RuMnLaSi<sub>2</sub> (space group I-4m2), +3% uniaxial strain along [100], other dimensions held by r2SCAN => magnetic moment 0.5 μB/atom
Sn<sub>4</sub>Ru<sub>6</sub>YLa (space group P6/mmm) by PET-OMat-S (machine-learned potential) (remark: without LO-TO splitting) => highest zone-center phonon 267 cm-1
Zr<sub>3</sub>LaSrLiO<sub>9</sub> (space group P3m1) by SevenNet-0 (machine-learned potential) => formation energy -3.1 eV/atom
FeTa<sub>2</sub>Hf (space group P4/mmm) by LDA => density 15.33 g/cm³, mean distance to the nearest neighbour 2.693 Å, lattice constant a 3.036 Å, lattice constant c 7.006 Å, mean distance from the Ta site to its 13 nearest neighbours 2.872 Å
Li3WCo4O8 (space group C2/m) by PBE+U => formation energy -1.8 eV/atom
Zr3Te2S (space group R32) by PBE => lowest optical phonon at the zone centre (negative if imaginary) 112.7 cm⁻¹
La2O3 (space group P6/mmm), started as P-62m by PBE => volume 23 Å³/atom [observed: La2O3 (Ia-3): volume = 18.62 Å³/atom (diffraction)]
NbPb<sub>2</sub>ScO<sub>6</sub> (space group Amm2) by TPSS => volume 14 Å³/atom